Calculated properties

Mo3I8 (space group P21/c) by r2SCAN+rVV10 => formation energy -0.38 eV/atom
AgCuCdSiTe4 (space group I-4) by DFT (r2SCAN) => formation energy -0.23 eV/atom
defect chalcopyrite cadmium indium selenide (space group I-4), no spin by r2SCAN+rVV10 => formation energy -0.71 eV/atom
AgH2As3O9 (space group P-1) by r2SCAN+rVV10 => formation energy -1.16 eV/atom
Ge7MoTe16 (space group I-4) by r2SCAN+rVV10 => formation energy 0.01 eV/atom
LiSr2Pt4Si3 (space group P-4m2) by DFT (r2SCAN) => formation energy -0.97 eV/atom
Pt4Cu3Sn (space group I4/mmm) by DFT (r2SCAN) => formation energy -0.30 eV/atom
tetragonal barium titanium oxide by r2SCAN+rVV10 => formation energy -3.49 eV/atom; vs lab value: formation enthalpy = -1660 kJ/mol (298 K, Barin's thermochemical tables)
MgAgZn (space group Cmcm) by DFT (r2SCAN) => formation energy -0.12 eV/atom
YAg2In (space group Fm-3m) by r2SCAN+rVV10 => formation energy -0.42 eV/atom
yttrium indium oxide (space group P63cm) by hybrid DFT (HSE06) => formation energy -2.67 eV/atom
Li4Ag7Cd (space group P-1) by DFT (r2SCAN) => formation energy -0.14 eV/atom
AcPt2Al (space group Pnma) by DFT (r2SCAN) => formation energy -1.23 eV/atom
Nb18VGa11 (space group C2) by DFT (r2SCAN) => formation energy -0.37 eV/atom
SrGaP (space group P4/nmm) by DFT (r2SCAN) => formation energy -0.81 eV/atom
Fe6ZnInN2 (space group Fm-3m) by r2SCAN+rVV10 => formation energy -0.04 eV/atom
NdAuGa3 (space group I4mm) by DFT (r2SCAN) => formation energy -0.68 eV/atom
ScMnSi (space group Pnma) by DFT (r2SCAN) => formation energy -0.68 eV/atom
Ca5In2Sb6 (space group Pbam) by r2SCAN+rVV10 => formation energy -0.94 eV/atom
Pt5Ga3 (space group Cmmm) by DFT (r2SCAN) => formation energy -0.59 eV/atom
UZnGe2 (space group P4/mmm) by DFT (r2SCAN) => formation energy -0.32 eV/atom
Pr2GaTe (space group Cmcm) by DFT (r2SCAN) => formation energy -1.21 eV/atom
magnesium germanium phosphide (space group I-42d) by HSEsol => formation energy -0.37 eV/atom
Ta3In (space group P4/mmm) by DFT (r2SCAN) => formation energy 0.00 eV/atom